Simulation summary

Compound; Space group; Case; Theory; Remark; Result; measured
SrLa3LuSi3O13; P21; (001) surface; r²SCAN; -; surface formation energy 1.3 J/m2; -
In2GaAlTe4; P3m1; -; r²SCAN; -; calculated Eg^dir 1.01 eV; -
strontium magnesium zinc antimonide (SrMgZnSb₂); No. 156; -; r²SCAN; -; bulk modulus B 44 GPa; -
potassium nickel oxide (K₃Ni₂O₄); No. 63; -; r²SCAN+U; -; atomic volume 16 Å^3/atom; volume 16.02 Å³/atom (diffraction)
spinel LiTi2O4; Fd-3m; -; r²SCAN; -; "plasma energy (minimum over polarisation directions) 2.20 eV; middle principal plasma frequency normalised by the highest 1; solar absorptance of a flat surface 76 %; T_vis (daylight, 200 nm thick film) 78 %; plasmonic quality factor −ε1/ε2 at 555 nm 0.00; R(555 nm) 6 %"; -
Sc6Au5; Immm; -; r²SCAN; -; "shear modulus μ 33 GPa; Young's modulus (Y) 90 GPa"; -
BaCu2SnSe4; Ama2; -; r²SCAN+rVV10; -; "r2SCAN phonon thermal conductivity in the a direction at 300 K from Boltzmann transport theory 1.34 W m-1 K-1; lattice thermal cond. κ_latt ∥ b (T = 300 K, r2SCAN, Boltzmann eq.) 1.08 W m-1 K-1; κL along c at 300 K (r2SCAN-BTE) 1.55 W m-1 K-1; mean free path above which phonons carry half of the heat at 300 K (Boltzmann transport, r²SCAN) 41.2 nm; isotropic average of the lattice thermal conductivity tensor at 300 K without isotopic disorder (phonon Boltzmann equation, r2SCAN meta-GGA) 1.33 W m-1 K-1; fractional four-phonon contribution to the inverse lifetime of heat-carrying phonons at 300 K from Boltzmann transport theory at the r2SCAN level 7.6 %"; -
LuCuO3; Pnma; -; r²SCAN+U+rVV10; -; net spin moment 0.0 μ_B/atom; -
CaHf₂HgO₁₂Sr₂TiZr; No. 1; temperature: 300; Boltzmann equation in PET-MAD, on a structure that the potential relaxed and DFT didn't; -; "MLIP-BTE ⟨κ_lat⟩ at 300 K 1.83 W m-1 K-1; average lattice thermal conductivity without isotope scattering at 300 K from the Boltzmann transport equation with a machine-learned interatomic potential 1.84 W m-1 K-1; mean relative phonon linewidth at 300 K (BTE, machine-learning potential) 3.58 %; relative coherence contribution to the lattice thermal conductivity at 300 K (BTE, machine-learned potential) 36.83 %; Γ_4ph/Γ_total of heat-carrying modes (300 K, BTE, ML potential) 7.7 %; phonon mean free path at which the normalized cumulative κL reaches 0.5 (BTE with an MLFF, T = 300 K) 4.3 nm"; -
cesium copper bromide (CsCu₂Br₃); No. 63; (111)-oriented surface; r²SCAN+rVV10; perhaps lowered by a distortion; surface formation energy 0.3 J/m2; -
Cs₂S₂Se₂W; No. 62; -; r²SCAN; -; "shear modulus μ 7 GPa; Young's modulus (Y) 18 GPa"; -
Ta3NbV6Ge2; P3m1; -; r²SCAN; -; net spin moment 0.0 μ_B/atom; -
BIrO₃(0001); No. 167; -; r²SCAN; may be polar; surface formation energy 1.8 J/m2; -
potassium zinc tin telluride (K₂ZnSnTe₄); No. 121; -; r²SCAN+rVV10; -; net spin moment 0.0 μ_B/atom; -
CuGaGe2P4; P-42m; -; r²SCAN+rVV10; -; ΔEf -0.2 eV/atom; -
gallium bismuth antimonide (Ga₂BiSb₂); No. 156; -; r²SCAN; -; formation energy with respect to competing phases 24 meV/atom; -
Ta3Re; Immm; spin-orbit: if heavy; the bands' velocities (r²SCAN, with PBEsol's spin-orbit correction); -; bare plasma frequency from the r2SCAN functional, after any correction for spin-orbit effects 5.92 eV; -
thallium vanadium oxide (TlV₂O₅); No. 14; -; r²SCAN+U; -; bulk modulus B 21 GPa; -
CoPtSn₄ intermetallic; No. 123; -; Eliashberg theory (on r²SCAN's linear response, with PBEsol's spin-orbit correction); -; "linear specific heat coefficient γel (r2SCAN, incl. any SOC correction) 5.42 mJ/(mol K²); Tc (anisotropic Eliashberg, r2SCAN, any SOC correction included) 0.0 K; electron-phonon mass enhancement parameter λ 0.29; superconducting transition temperature from isotropic Eliashberg theory 0.0 K; λ × mean-squared phonon energy from r2SCAN (SOC correction included, if any) 69 meV²; α²F-weighted log-average phonon energy from r2SCAN, including any correction for SOC 12.9 meV"; -
Al₂AsGaSe₃; No. 25; temperature: 300; Boltzmann equation in PET-MAD, on a structure that the potential relaxed and DFT didn't; -; "relative coherence contribution to the lattice thermal conductivity at 300 K (BTE, machine-learned potential) 0.54 %; Γ_4ph/Γ_total of heat-carrying modes (300 K, BTE, ML potential) 11.4 %; phonon mean free path at which the normalized cumulative κL reaches 0.5 (BTE with an MLFF, T = 300 K) 80.5 nm; a-axis lattice thermal conductivity at 300 K (BTE, machine-learned potential) 16.60 W m-1 K-1; κL along b at 300 K (BTE, MLIP) 7.96 W m-1 K-1; c-axis phonon thermal conductivity κph at T = 300 K (Boltzmann transport equation, MLFF) 8.61 W m-1 K-1"; -
double perovskite CoO₆Pr₂Ti; -; -; r²SCAN+U; -; "mass density 6.58 g/cm³; formation energy with respect to competing phases -33 meV/atom"; -
GeOsS; No. 31; -; a fit to the RPA's screening (on r²SCAN's bands); -; reciprocal screening length 1.44 Å⁻¹; -
NaSnB6; Cmce; -; r²SCAN; -; "mass density 4.01 g/cm³; cohesive energy Ec 5.13 eV/atom"; -
scandium aluminum nitride (ScAl₁₄N₁₅); No. 36; -; r²SCAN; -; "mass density 3.30 g/cm³; formation energy with respect to competing phases 30 meV/atom; cohesive energy Ec 5.84 eV/atom"; -